Ag2PrSi2 (No. 139) was studied in PBEsol, where its calculated band gap equals 0.0 eV.

Ga3InP4 (No. 8) (+3.6% biaxial strain parallel to (100), zero out-of-plane strain) was studied in HSE06@PBE, where its calculated band gap equals 1.4 eV.

Al2GeSiO7 (No. 8) was studied in PBEsol, where its calculated band gap equals 3.7 eV.

HgMg2S2Se (No. 156) (fixed Cd2HgS2Se cell) was studied in TPSS, where its calculated band gap equals 0.7 eV.

Sn3SiO8 (No. 65) was studied in HSE06, where its calculated band gap equals 2.8 eV.

Within HSE06@PBE, W2Se3Te (No. 164) is found to have a calculated band gap of 0.9 eV.

TaBiS2Se2 (No. 156) (at 1.5 GPa) was studied in LDA, where its calculated band gap equals 0.0 eV.

Within HSE06, SnPbSeTe (No. 160) (-1.2% equibiaxial strain in (0001)) is found to have a calculated band gap of 0.2 eV.

An atomically thin sheet of CdS was studied in GLLB-SC, where its calculated band gap equals 1.6 eV.

Within WC, Fe3Co (Imm2) (remark: doubtful) is found to have a calculated band gap of 0.0 eV.

Within AM05, SrSiP (No. 146) is found to have a calculated band gap of 0.0 eV.

Experimentally, BiSrS2F (P4/nmm) has an optical gap of 1.07 eV (at an unstated temperature, by optical absorption, on a powder). Within LDA, BiSrS2F (No. 129) is found to have a calculated band gap of 0.7 eV.

AlGa2BN4 (Cm) (at 5 GPa) was studied in HSE06@PBE, where its calculated band gap equals 4.3 eV.

Within HSEsol, ZrHfMg2O6 (No. 225) is found to have a calculated band gap of 2.1 eV.

Experiment gives Mo2N (phase not stated) a band gap of 0 eV (a metal, no gap). Within PBEsol, Mo2N (No. 162) is found to have a calculated band gap of 0.0 eV.

When unstrained Tl (P63/mmc) is measured, the band gap is 0 eV (a metal, no gap). Tl (No. 194) (-0.5% equibiaxial strain in (0001)) was studied in r2SCAN, where its calculated band gap equals 0.0 eV.